Within GW (G₀W₀@PBE), zinc-blende SnC (F4̄3m) is found to have a theoretical smallest direct gap of 1.052 eV. Within DFT-r2SCAN, InAlSb2 (P3m1) (on the lattice of GaAlSb2) is found to have a lowest optical phonon at the zone centre (negative if imaginary) of 27.02 cm⁻¹. tetragonal ZnSnO₂ (P4mm) was studied in DFT-PBE, where its theoretical smallest direct gap equals 1.806 eV. Nb2Mo2S3Se5 (P3m1) was studied in optB86b-vdW (remark: doubtful: it includes the strain energy of another functional's geometry), where its energy of formation equals -0.87 eV/atom. Within DFT-PBE, MnMo3 (R-3m) is found to have a net moment of 0.00 μB/atom. Within PET-OMat-S+D3(BJ) (machine-learned potential), cubic ordered AlSb₀.₇₅P₀.₂₅ (P4̄3m) is found to have a lowest optical phonon at the zone centre (negative if imaginary) of 62.74 cm⁻¹. monoclinic PdPtSe₄ (P2₁/c) (biaxially strained by -1% in the (010) plane) was studied in DFT-PBEsol (remark: doubtful: the gap is so narrow that the bands may be crossed or inverted), where its theoretical band gap equals 0.06 eV. Within PET-OMAD-S (machine-learned potential), anti-NiAs-type NbN is found to have an elastic constant C44 of 187.5 GPa, a Poisson's ratio (Hill average) of 0.256, a longitudinal speed of sound in a polycrystal of 7.846 km/s, a transverse speed of sound in a polycrystal of 4.494 km/s and an elastic Debye temperature of 679.9 K. As measured, NbN (hexagonal epsilon-NbN, P63/mmc) has a Poisson's ratio of 0.272 (ceramic, 300 K, ultrasonic interferometry), a longitudinal speed of sound of 8.77 km/s (ceramic, 300 K, ultrasonic interferometry), a transverse speed of sound of 4.91 km/s (ceramic, 300 K, ultrasonic interferometry) and a Debye temperature of 738 K (ceramic, 300 K, from elastic constants, ultrasonic interferometry). SnGe3 (P3m1) was studied in GFN1-xTB (tight binding) (remark: without LO-TO splitting), where its top optical phonon equals 240 cm-1. Within DFT-PBE, tetragonal In₂CuPS₂ (I4̄m2) is found to have an energy of formation of -0.39 eV/atom. Within PET-MAD-S 1.6 (machine-learned potential), tetragonal ordered Na₀.₈Li₀.₂F (I4/mmm) is found to have a shear modulus (Hill average) of 36.09 GPa, a Young's modulus (Hill average) of 89.00 GPa, an elastic constant C11 of 99.72 GPa, an elastic constant C12 of 42.39 GPa, an elastic constant C13 of 23.41 GPa and an elastic constant C33 of 122.3 GPa. trigonal Al₃CuNi (P3m1) (at a pressure of 2.5 GPa) was studied in DFT-PBEsol, where its volume equals 13.7 Å³/atom. rhombohedral ordered Sn₀.₅Ge₂.₅N₄ (R3̄m) (biaxially strained by -1.6% in the (112̄0) plane) was studied in r2SCAN+rVV10, where its theoretical smallest direct gap equals 2.016 eV. Within DFT-PBE, hexagonal MnPbS₃ (P6₃mc) is found to have an energy of formation of -0.40 eV/atom. Within DFT-PBEsol, orthorhombic ordered MgS₀.₅Se₀.₂₅Te₀.₂₅ (Cmmm) is found to have a volume of 20.3 Å³/atom. trigonal ordered W₀.₅Mo₀.₅N (P3̄m1) (biaxially strained by +1.6% in the (0001) plane) was studied in DFT-PBEsol, where its volume equals 10.2 Å³/atom. Within DFT-PBEsol, rhombohedral ordered InGa₀.₅Al₀.₅O₃ (R3) (at a pressure of 6 GPa) is found to have a change in volume of -2.883 %. 1T-PtSe₂ (P3̄m1) (biaxially strained by +1.6% in the (0001) plane) was studied in optB88-vdW (remark: doubtful: it relaxed to a cell whose proportions differ from the given one's by over 8%), where its volume equals 22.1 Å³/atom. In experiments on unstrained PtSe2 (P-3m1), the volume is 20.18 Å³/atom (diffraction). HfTiV2O8 (P2) (+1.6% biaxial strain in the (001) plane) was studied in DFT-PBE (remark: doubtful), where its energy relative to the unstrained cell equals 4.390 meV/atom. Within DFT (LDA), V2W3C2N3 (Pm) (-3% biaxial strain in the (001) plane) is found to have a volume of 9.0 Å³/atom. Within WC, α-NaS is found to have a theoretical smallest direct gap of 1.583 eV. Within PBE+D3(BJ), 4H-SnS2 (P63mc) (+1.6% biaxial strain in the (0001) plane, other dimensions held) is found to have a mean distance to the nearest neighbour of 2.600 Å, a shortest distance from S to its first shell of neighbours of 2.600 Å and a longest distance from S to its first shell of neighbours of 2.601 Å. Within DFT-PBE, tetragonal NbLaO₄ (P4̄m2) (at a pressure of 4 GPa) is found to have a theoretical band gap of 1.38 eV. Experiment gives NbLaO4 (monoclinic fergusonite, C2/c) at ambient pressure a band gap of 4.35 eV (powder, UV-vis diffuse reflectance). Within TPSS, Ca2BiNbO6 (I4/m) (on the lattice of Sr2BiNbO6) is found to have a mean electron mass of 0.64 m_e. Within PET-OMAD-S (machine-learned potential), monoclinic Ta₃LuO₉ (P2₁/m) (biaxially strained by -0.75% in the (100) plane) is found to have a volume of 12.2 Å³/atom. orthorhombic ordered Ga₀.₂Al₀.₈As (Imm2) was studied in DFT (LDA), where its theoretical smallest direct gap equals 1.457 eV. Within DFT-PBE, trigonal ordered TiTa₀.₅Nb₀.₅Co₄ (P3m1) is found to have a density of 9.301 g/cm³, a mean distance to the nearest neighbour of 2.483 Å, a lattice constant a of 4.746 Å, a lattice constant c of 7.699 Å and a mean distance from the Nb site to its 16 nearest neighbours of 2.808 Å. Within DFT-PBE, tetragonal NiRu (P4/mmm) is found to have a volume of 12.5 Å³/atom. orthorhombic AlInCdO₄ (Imma) ((001)-plane biaxial strain: +2.4%, cell clamped out of plane) was studied in DFT-PBE, where its mean distance to the nearest neighbour equals 2.051 Å, its shortest distance from O to its first shell of neighbours equals 1.949 Å and its longest distance from O to its first shell of neighbours equals 2.280 Å. Within DFT-PBEsol, rock-salt InN (Fm3̄m) is found to have a longitudinal speed of sound in a polycrystal of 6.099 km/s, a transverse speed of sound in a polycrystal of 3.495 km/s and an elastic Debye temperature of 498.2 K. In experiments on InN (wurtzite, P63mc), the Debye temperature is 660 K (calorimetric, calorimetry). calcite-type InBO₃ was studied in GW (G₀W₀@PBE), where its theoretical smallest direct gap equals 5.332 eV. Within DFT-PBEsol, monoclinic AlB₂N₂As (Cm) is found to have a density of 2.728 g/cm³, a mean distance to the nearest neighbour of 1.624 Å, a lattice constant a of 9.728 Å, a lattice constant b of 2.567 Å, a lattice constant c of 7.906 Å and a β of the conventional cell of 110.9 °.